First-principles data

Experimentally, CuLaO3 (R-3c) has a volume of 11.54 Å³/atom (diffraction).
Q: What does DFT (PBEsol) give for rhombohedral CuLaO3?
A: The V/N is 11.3 Å³ per atom.

Task: estimate the GFN1-xTB (tight binding) result for ZnCu2I4 (space group I-42m).
Answer: second-order elastic constant C13 14.66 GPa, second-order elastic constant C33 32.51 GPa, second-order elastic constant C44 15.21 GPa, Poisson's ratio νH in the Hill approximation 0.251, polycrystalline longitudinal sound velocity 2.645 km s⁻¹ and polycrystalline transverse sound velocity 1.525 km s⁻¹

Experiment gives unstrained PdO (P42/mmc) a volume of 12.23 Å³/atom (diffraction).
Task: estimate the DFT (PBEsol) result for tetragonal PdO (uniaxial strain ∥ [001]: +1%).
Answer: V/N 12.4 Å³ per atom

Task: estimate the SevenNet-0 (machine-learned potential) result for Y2La3Mg (space group P4/mmm).
Answer: formation energy -0.01 eV per atom